According to r2SCAN meta-GGA, Co2Rh5Ir2 (space group C2/m) has a volume per atom of 13.3 A^3/atom. At the r2SCAN meta-GGA level, Ti4N (space group Cmmm) shows a volume per atom of 14.6 A^3/atom. According to r2SCAN+rVV10, zirconium(II) iodide (ZrI2) (space group P-1) has a volume per atom of 34.5 A^3/atom. When ZrI2 (P21/m) is measured, the volume is 31.61 Å³/atom (diffraction). According to r2SCAN+rVV10, C10H16ClNO4 (space group P21/m) has a volume per atom of 8.8 A^3/atom.